First-principles data

crystal	space group	case	expt.	theory	remark	result
α-GeTe	R3m	biaxially strained by +0.5% in the (0001) plane	unstrained GeTe (Fm-3m): volume 27.27 Å³/atom (diffraction)	mBEEF	-	volume 26 Å³ per atom
In3SbSe2	I4/mmm	-	-	DFT (PBEsol)	-	calculated band gap 0.0 eV
V5Ni	P-1	-	-	DFT (r2SCAN)	-	density of states within about 0.4 eV of the Fermi level 1.041 states/eV per atom; highest zone-centre vibration of the computed cell 317.6 cm⁻¹
NaLi2MoF6	R-3	uniaxial strain ∥ [0001]: +1.5%	-	LC-ωPBE	-	calculated band gap 10.6 eV
CdSnN2	I-42d	on the lattice of CdGeN2	-	DFT (r2SCAN)	-	mean distance to the nearest neighbour 2.010 Å; mean distance from the Sn site to its 4 nearest neighbours 1.971 Å
CuPSe	Pnma	-	-	hybrid DFT (HSE06)	-	density of states within about 0.4 eV of the Fermi level 0.093 states/eV per atom
W2Nb2CN3	Amm2	-	-	optB88-vdW	-	density of states within about 0.2 eV of the Fermi level 0.278 states/eV per atom
β-Sn	I41/amd	-2.4% uniaxial strain along [100]	unstrained Sn (β-Sn, I41/amd): highest zone-centre phonon 132.5 cm⁻¹ (Γ5 mode, neutron scattering)	hybrid DFT (HSE06)	without LO-TO splitting	highest zone-center phonon frequency 133 cm⁻¹
NbRu5	P-62m	-	-	PET-OMAD-S (machine-learned potential)	-	elastic constant C44 123.0 GPa; Poisson's ratio (Hill average) 0.301; longitudinal speed of sound in a polycrystal 6.223 km/s; transverse speed of sound in a polycrystal 3.317 km/s; elastic Debye temperature 458.3 K
Sr2GaPO6	Fm-3m	-	-	DFT (r2SCAN)	-	lowest optical phonon at the zone centre (negative if imaginary) 140.6 cm⁻¹; mean lattice thermal conductivity at 300 K 8.474 W/(m K); mean lattice thermal conductivity at 300 K with a single isotope of each element 8.507 W/(m K)
Cs2KOI	P4/mmm	-	-	DFT (r2SCAN)	-	volume 38 Å³ per atom
ZrNb4	R-3m	-	-	HSE12	-	density of states within about 0.2 eV of the Fermi level 1.040 states/eV per atom
LiCd2AlSe4	I-4	-	-	DFT (PBEsol)	-	lowest optical phonon at the zone centre (negative if imaginary) 48.81 cm⁻¹; mean electronic relative permittivity 6.187; long-wavelength refractive index (mean over directions) 2.487; birefringence (extraordinary less ordinary index) -0.036
ordered Si0.5Ge0.125Sn0.375	R3	-	-	DFT (r2SCAN)	-	density of states within about 0.2 eV of the Fermi level 0.268 states/eV per atom
MgY3C	Pm-3m	-	-	hybrid DFT (HSE06)	without LO-TO splitting	highest zone-center phonon frequency 260 cm⁻¹
CrRu2Zn	Fm-3m	at 10 gigapascals	-	SCAN	-	volume 12 Å³ per atom
B19 MoPt	-	biaxially strained by -2.4% in the (010) plane	-	DFT (PBEsol)	without LO-TO splitting	highest zone-center phonon frequency 247 cm⁻¹
CaIn2SiGe	C2/m	-	-	DFT (r2SCAN)	-	volume 25 Å³ per atom
Ag2Au2SnPbO4	C2	biaxially strained by +1% in the (001) plane	-	DFT (PBEsol)	doubtful	mean electronic relative permittivity 9.485; long-wavelength refractive index (mean over directions) 3.080
Zr2W2C3	R-3m	-	-	PET-OMat-S (machine-learned potential)	-	bulk modulus 246 GPa
TaPt	Amm2	-	-	AM05	doubtful: it includes the strain energy of another functional's geometry	formation energy -0.5 eV per atom
Mg3Hg3Zn2O8	P4mm	-	-	hybrid DFT (HSE06)	-	density of states within about 0.4 eV of the Fermi level 0.040 states/eV per atom
Ca2ZrTiN4	P4mm	-	-	SevenNet-l3i5 (machine-learned potential)	-	lowest optical phonon at the zone centre (negative if imaginary) 93.18 cm⁻¹
Zr2InN	R-3m	on the lattice of Ti2InN	-	DFT (r2SCAN)	-	calculated band gap 0.0 eV
Cd4Hg2S4TeSe	P1	-	-	PET-MAD-S 1.6 (machine-learned potential)	-	formation energy -0.6 eV per atom
MnGa4	Pnnm	-	-	DFT (r2SCAN)	not the ground state; doubtful: it relaxed to a cell whose proportions differ from the given one's by over 8%	volume 19 Å³ per atom
VTaGe4	C2/m	at 10 gigapascals	-	LDA (VWN)	-	density of states within about 0.2 eV of the Fermi level 0.334 states/eV per atom
Zr2As	I4/mmm	-	-	DFT (PBEsol)	without LO-TO splitting	highest zone-center phonon frequency 279 cm⁻¹
FeCo2Pd	P4mm	-	-	EAM (force field)	-	lowest optical phonon at the zone centre (negative if imaginary) 122.4 cm⁻¹
LuTaO4	I4_1/a	-	LuTaO4 (P2/c): volume 11.92 Å³/atom (diffraction)	DFT (PBEsol)	-	volume 12 Å³ per atom
LaSc2NC2	P-3m1	-	-	MACE-MPA-0 (machine-learned potential)	-	elastic constant C44 66.52 GPa; Poisson's ratio (Hill average) 0.286; longitudinal speed of sound in a polycrystal 6.615 km/s; transverse speed of sound in a polycrystal 3.623 km/s; elastic Debye temperature 495.1 K
Nb2C	P-3m1	uniaxial strain ∥ [0001]: -2.4%	-	DFT (PBEsol)	without LO-TO splitting	highest zone-center phonon frequency 639 cm⁻¹